Formula & Space group & Case & Theory & Remark & Result & experiment \\
\hline
Cd3MnAs2I2 & P3m1 & spins ferromagnetic & PBEsol & doubtful & DOS near EF (about ±0.4 eV) 0.184 states/eV per atom; spin polarization near EF -47.23 % & - \\
hexagonal MoSSe & P-6m2, No. 187 & - & optB88-vdW & - & computed direct band gap 0.643 eV & - \\
rhombohedral ordered Hf0.25Zr0.75S2 & R-3m, No. 166 & - & MACE-MPA-0 (machine-learned potential) & - & bulk modulus 84 GPa & - \\
tetradymite-type Sb2SeTe2 & R-3m, No. 166 & (0001) in-plane biaxial strain of -0.8% & vdW-DF-C09 & - & volume per atom 30.7 Å³ per atom & unstrained Sb2SeTe2 (R-3m): volume 30.32 Å³/atom (302 K, diffraction) \\
wurtzite AlN & - & -1% [0001] uniaxial strain & PBE & - & directional harmonic mean hole mass ⟨1/mh*⟩⁻¹ 0.657 m_e; total energy per atom referenced to zero strain 1.073 meV atom⁻¹; uniaxial stress (tension positive) -3.109 GPa & - \\
hexagonal ordered Ge0.75Si0.25 & P63mc, No. 186 & shear strain of +1.5% between the [0001] and [1-100] directions & PBE0 & - & computed band gap Eg 1.48 eV & - \\
InGa2B3As2P4 & P1 & - & PBEsol & - & formation energy 0.02 eV/atom & - \\
orthorhombic As3BBiIn3 & Amm2, No. 38 & - & PBEsol & without LO-TO splitting & maximum zone-center phonon frequency (no LO-TO splitting) 572 1/cm & - \\
fluorite O2Ti & Fm-3m, No. 225 & - & PBE & - & D_calc 4.718 g/cm3; ⟨dNN⟩ 2.090 angstrom; a-axis lattice constant 4.827 angstrom; mean distance between the titanium site and the 8 closest atoms 2.090 angstrom & O2Ti (tetragonal): density 4.25 g/cm³ (theoretical (fully dense)) \\
hexagonal Co12P7Sc2 & P-6, No. 174 & - & PBE & - & computed band gap on the k-point mesh, which may exceed the true gap (0 if below 0.1 eV) 0.00 eV & - \\
N-phase NaNbO3 & - & - & PBEsol & - & volume per atom 11.9 Å³ per atom & volume 11.93 Å³/atom (84 K, diffraction) \\
wurtzite MgSe & P63mc, No. 186 & - & PBEsol & - & wavenumber of the lowest-lying optical phonon at the Brillouin zone centre (negative if imaginary) 53.91 1/cm & - \\